Computed values

r²SCAN gives CdMgSSe in Pmm2 an arithmetic mean of the Voigt and Reuss shear moduli of 17.51 GPa, a polycrystalline Young's modulus (Hill) of 47.48 GPa, a ν<sub>VRH</sub> of 0.356, a longitudinal sound speed in the polycrystalline material of 4.421 km s⁻¹ and a transverse acoustic velocity v<sub>T</sub> in polycrystalline form of 2.091 km s⁻¹. GLLB-SC gives Ge<sub>4</sub>SSe<sub>3</sub> in No. 6 ((001) biaxial strain, ε<sub>∥</sub> = +2%, ε<sub>⊥</sub> = 0) a hole effective mass (harmonic mean over directions) of 0.605 m_0. GGA-PBE predicts that AlGaAg<sub>2</sub>O<sub>4</sub> in No. 187 (-1.6% (10-10) biaxial strain) has a c of 24.49 angstrom, a crystal density of 6.695 g cm⁻³, an average nearest-neighbour interatomic distance of 1.992 angstrom, a minimum first-shell distance around Ag of 2.084 angstrom, a longest center-to-vertex distance in the Ag coordination polyhedron of 2.089 angstrom and a lattice strain Δd/d<sub>0</sub> of the (10-10) planes of 1.009 %. LDA (VWN) gives ZnCdMgO<sub>3</sub> in No. 156 ((0001) biaxial strain, ε<sub>∥</sub> = -3%, ε<sub>⊥</sub> = 0) a hole effective mass (harmonic mean over directions) of 1.039 m_0. DFT-LDA gives NaRb3H4 in Pmmm (+0.5% uniaxial strain along [010]) a calculated direct band gap of 1.792 eV. optB88-vdW gives SiGe in No. 8 (+3% [010]/[001] shear strain) a hole effective mass (harmonic mean over directions) of 0.127 m_0. MACE-MPA-0 (machine-learned potential) gives Sb<sub>2</sub>Ga<sub>3</sub>P<sub>5</sub> in No. 160 an E<sub>form</sub> of -0.15 eV/atom. Measurements on unstrained NbScO4 (monoclinic wolframite-type, P2/c) find a band gap of 4.8 eV (powder, UV-vis diffuse reflectance). r2SCAN+rVV10 gives NbScO<sub>4</sub> in No. 115 (lattice fixed to that of AlNbO<sub>4</sub>) a calculated energy band gap of 2.26 eV. TPSS gives TiZrSi<sub>4</sub> in No. 59 ((010) biaxial strain, ε<sub>∥</sub> = +3%, ε<sub>⊥</sub> = 0) a DOS near E<sub>F</sub> (about ±0.4 eV) of 0.300 states/eV per atom. GGA-PBE predicts that SnSiO<sub>4</sub> in No. 65 (uniaxial strain ε = -1% along [001]) has a unit-cell edge length a of 6.357 angstrom, a lattice parameter b of 6.517 angstrom, a c of 2.949 angstrom, a crystal density of 5.729 g cm⁻³, an average nearest-neighbour interatomic distance of 1.853 angstrom and a minimum first-shell distance around O of 1.782 angstrom. r²SCAN gives Cu<sub>3</sub>Co<sub>3</sub>NbTa in No. 187 (+1.2% (11-20) biaxial strain) a unit-cell edge length a of 5.241 angstrom, a c of 4.252 angstrom, a crystal density of 10.65 g cm⁻³, an average nearest-neighbour interatomic distance of 2.510 angstrom, a minimum first-shell distance around Co of 2.490 angstrom and a longest center-to-vertex distance in the Co coordination polyhedron of 2.714 angstrom. GGA-PBE gives TiZrBa<sub>2</sub>O<sub>6</sub> in No. 99 (lattice fixed to that of Pb<sub>2</sub>ZrTiO<sub>6</sub>) (remark: without LO-TO splitting) a highest-frequency Γ mode without LO–TO splitting of 775 cm-1. SCAN predicts that PbAg<sub>2</sub>O<sub>2</sub> in No. 15 has a calculated energy band gap of 1.36 eV. As measured, unstrained ZnS (phase not stated) has a hole mass of 0.58 m_e. GGA-PBE predicts that 8H-ZnS in P63mc (+2.4% biaxial strain in the (0001) plane) has a hole effective mass (harmonic mean over directions) of 0.385 m_0. GGA-PBE gives HfZrPb<sub>2</sub>O<sub>6</sub> in No. 123 a crystal density of 8.893 g cm⁻³, an average nearest-neighbour interatomic distance of 2.258 angstrom, a unit-cell edge length a of 4.176 angstrom, a c of 8.353 angstrom and a mean distance d<sub>avg</sub> of the 6 nearest atoms from the Hf site of 2.085 angstrom. PBE+D3 predicts that In<sub>3</sub>P<sub>2</sub>As in No. 44 has an E<sub>form</sub> of -0.23 eV/atom. PET-OMat-S (machine-learned potential) gives L10 FeNi in P4/mmm (+2% biaxial strain in the (001) plane, other dimensions held) an E(ε) − E(0) of 9.431 meV atom⁻¹ and a mean in-plane stress σ<sub>∥</sub> (positive = tensile) of 6.495 GPa. r²SCAN gives MoW<sub>7</sub> in No. 115 a unit-cell edge length a of 5.065 angstrom, a c of 5.042 angstrom, a crystal density of 17.75 g cm⁻³, an average nearest-neighbour interatomic distance of 2.601 angstrom, a minimum first-shell distance around Mo of 2.521 angstrom and a longest center-to-vertex distance in the Mo coordination polyhedron of 3.101 angstrom. GFN1-xTB (tight binding) gives AlGa<sub>6</sub>N<sub>7</sub> in No. 12 ((100) biaxial strain, ε<sub>∥</sub> = +1%, ε<sub>⊥</sub> = 0) (remark: doubtful: it relaxed to a cell whose proportions differ from the given one's by over 8%) an E(ε) − E(0) of 1.748 meV atom⁻¹ and a mean in-plane stress σ<sub>∥</sub> (positive = tensile) of 2.399 GPa. PET-MAD-S 1.6 (machine-learned potential) gives Si7C3Ge4 in R3m a volume per atom of 16.1 Å³ per atom. PET-MAD-S 1.6 (machine-learned potential) gives HfAlN<sub>2</sub>F in No. 187 a C44 of 35.62 GPa, a ν<sub>VRH</sub> of 0.338, a longitudinal sound speed in the polycrystalline material of 6.194 km s⁻¹, a transverse acoustic velocity v<sub>T</sub> in polycrystalline form of 3.068 km s⁻¹ and a Debye temperature from elastic constants of 456.9 K. r²SCAN gives VHfN<sub>2</sub> in No. 187 an E<sub>form</sub> of -1.39 eV/atom. PBE+U gives orthorhombic Eu2LuNi2P3 in Cmcm, No. 63 a volume per atom of 19.1 Å³ per atom. SevenNet-l3i5 (machine-learned potential) predicts that Ni<sub>9</sub>Fe<sub>2</sub>Mn in No. 164 has a C44 of 69.24 GPa.